Compound; Space group; Case; measured; Method; Remark; Average volume per atom [Å³/atom]
Föppl-structure LiO; -; -; volume 8.47 Å³/atom (diffraction); PET-OMat-S (machine-learned potential); -; 8.3
Ge9Si; I-4m2; -; -; DFT (r2SCAN); -; 22.5
SiO2; Fddd; +1.2% uniaxial strain along [001]; unstrained SiO2 (P3221): volume 12.55 Å³/atom (diffraction); Tersoff (force field); -; 15.0
B2 CoAl; -; -; -; DFT (r2SCAN); -; 11.2
Ba2Sb; I4/mmm, No. 139; -; -; vdW-DF2; -; 46.3
Cd3BN3; P4/mmm, No. 123; -; -; PET-OMat-S (machine-learned potential); -; 13.9
ordered ZnS0.5Se0.5; P-4m2, No. 115; -1.5% isotropic strain within the (100) plane; -; Stillinger-Weber (force field); -; 21.2
cubic GaN; -; +2.4% isotropic strain within the (001) plane; unstrained GaN (P63mc): volume 11.52 Å³/atom (diffraction); PBE+D3(BJ)-ATM; -; 11.8
Cd4STe2Se; Pmm2; -; -; DFT-LDA; -; 28.8
ordered ZnS0.25Se0.5Te0.25; C2, No. 5; -; -; Stillinger-Weber (force field); -; 23.5
GeSi3; P-4m2; +3.6% biaxial strain in the (100) plane; -; DFT (r2SCAN); -; 22.0
B1 InN; -; -; InN (P63mc): volume 15.39 Å³/atom (diffraction); AM05; -; 12.5
MnIr3; Cmcm, No. 63; -; -; DFT (PBEsol); -; 13.4
Hf3RuNi2Ge3; Amm2, No. 38; -; -; DFT (PBE); -; 15.8
SrPbTi2O6; Fm-3m, No. 225; -; -; SevenNet-0 (machine-learned potential); -; 12.4
full-Heusler Ni2MnSb; -; -; volume 13.50 Å³/atom (diffraction); AM05; -; 13.2
Si3GeSn2; Imm2, No. 44; ε_[001] = -1.6%, uniaxial; -; SCAN; -; 24.7
YLuAl2O6; P-3m1, No. 164; ε_[0001] = +1.2%, uniaxial; -; MACE-MPA-0+D3(BJ) (machine-learned potential); -; 11.5
Si2N2O; Cmc21, No. 36; -3.6% isotropic strain within the (010) plane; unstrained Si2N2O (Cmc21): volume 11.70 Å³/atom (diffraction); DFT (PBE); -; 11.6
ordered Mg0.6Zn0.4O; R-3m, No. 166; at 2 GPa; -; r2SCAN+rVV10; -; 9.3
FeTl2V2O8; P4bm, No. 100; -; -; PBE+U; -; 18.0
ZrCoH3; Cmcm, No. 63; spin-restricted; -; DFT (PBEsol); doubtful: the k-mesh, or the interpolation on it, may be too coarse; 7.6
Au2Pb; Fd-3m; -2% biaxial strain in the (001) plane; unstrained Au2Pb (Fd-3m): volume 20.75 Å³/atom (diffraction); DFT (r2SCAN); -; 21.5
CdGeAs2; Pmm2, No. 25; -; -; PET-OMAD-S (machine-learned potential); -; 25.2